InScGaAlO6 (R3) was studied in rSCAN, where its calculated band gap equals 3.8 eV.

Within GFN1-xTB (tight binding), rock-salt AgCl ((110) biaxial strain, ε = +3%) is found to have a calculated band gap of 1.7 eV. In the lab, unstrained AgCl (Fm-3m) shows a band gap of 3.0 eV.

A sheet of WTe2 (+1.6% uniaxial strain in its plane, at right angles to a shortest lattice vector, other dimensions held) was studied in PW91, where its calculated band gap equals 1.0 eV.

Within HSE03, Ti4Cr3N7 (C2/m) (using the Zr4Cr3N7 cell parameters) (remark: doubtful) is found to have a calculated band gap of 0.0 eV.

Within GW (G0W0@PBE), cubic SrTiO3 (Pm-3m) is found to have a calculated band gap of 3.3 eV. As measured, it has a band gap of 3.25 eV (perovskite, ellipsometry).

Within DFT-LDA, Cr3SnP (P-421m) (remark: doubtful) is found to have a calculated band gap of 0.0 eV.

Within B3LYP, Mg2Zn3S3Se2 (R3m) is found to have a calculated band gap of 3.4 eV.

TaTi2Ni2Si3 (Pm) was studied in GGA-PBEsol, where its calculated band gap equals 0.0 eV.

Within HSE06@PBE, Ta2O5 (Pmm2) is found to have a calculated band gap of 3.9 eV. Experimentally, Ta2O5 (phase not stated) has a band gap of 4.0 eV (approximate).

PdReSe2Te2 (Pm) (on the lattice of PtReSe2Te2) was studied in r2SCAN+rVV10, where its calculated band gap equals 0.0 eV.

Ta3W2C5 (Immm) (+1% biaxial strain in the (001) plane) was studied in GGA-PBE, where its calculated band gap equals 0.0 eV.

Within GGA-PBE, Ga3AlP3Sb (Amm2) is found to have a calculated band gap of 0.0 eV.

Within r²SCAN, CaBaHfZrO6 (Pm) is found to have a calculated band gap of 4.1 eV.

NbAs (I41md) ((100) biaxial strain, ε = -1.5%) was studied in HSE03, where its calculated band gap equals 0.0 eV. When unstrained NbAs (I41md) is measured, the band gap is 0 eV (a metal, no gap).

PtPdSi2 (Cc) was studied in DFT-LDA, where its calculated band gap equals 0.0 eV.

MgZnO2 (R-3m) (-4.5% biaxial strain in the (0001) plane, other dimensions held) was studied in PBE0@PBE, where its calculated band gap equals 5.8 eV. As measured, MgZnO2 (alloy, P63mc) has a band gap of 4.5 eV (film).